1. half-Heusler HfNiSn (space group F-43m, No. 216): r2SCAN+rVV10 formation energy -0.70 eV atom⁻¹
2. Y2AcS4 (space group Cmcm), (130) surface: r2SCAN WF 2.26 eV
3. PdZrTe (space group P4/nmm, No. 129): PBEsol formation energy -0.76 eV atom⁻¹
4. W5Re2Ge2 (space group I4/mmm), (001) surface: r2SCAN surface formation energy 1.03 J/m^2
5. Ni2Pt3Ag2 (space group I4/mmm, No. 139): r2SCAN V/N 14.5 Å3/atom
6. BaTm2Te4 (space group Pnma, No. 62): r2SCAN+rVV10 V/N 34.3 Å3/atom [experiment: volume = 34.16 Å³/atom (diffraction)]
7. NiTeO3 (space group P63, No. 173): r2SCANh formation energy -1.22 eV atom⁻¹
8. Y2FeSbO7 (space group Imma, No. 74): r2SCAN+U maximum local magnetic moment 4.02 Bohr magnetons, volume magnetization μ0M 0.00 T, ferromagnetic stabilization energy relative to the lowest competing magnetic order -59 meV per magnetic atom
9. Y3BiO7 (space group P-1, No. 2): r2SCAN shear modulus G 76 GPa, tensile modulus 195 GPa
10. La12Ru36Si23B (space group P-6m2): r2SCAN ρ 8.31 g/cc, formation energy with respect to competing phases 97 meV atom⁻¹, cohesive energy per atom 6.06 eV atom⁻¹, total density of states (TDOS) at EF 0.26 per eV per atom
11. TiGeSi (space group Cmcm): PBEsol ρ 5.56 g/cc, formation energy with respect to competing phases 5 meV atom⁻¹, total density of states (TDOS) at EF 0.25 per eV per atom
12. Co3Ni2Pt (space group C2/m), (001) surface, slab: large: r2SCAN meta-GGA (r2SCAN) adsorption energy for *O 0.99 eV
13. Sb2Te3 (space group Pmma, No. 51): r2SCAN+D4 formation energy -0.10 eV atom⁻¹ [experiment: Sb2Te3 (R-3m): formation enthalpy = -58.9 kJ/mol (at 298 K, by electromotive force measurements)]
14. Dy3NpO8 (space group I4/mmm, No. 139): r2SCAN formation energy -3.51 eV atom⁻¹
15. Sc4GaN3 (space group P63/mmc, No. 194): r2SCAN formation energy -1.78 eV atom⁻¹
16. LaZrTaO6 (space group Pna21, No. 33): r2SCAN K0 168 GPa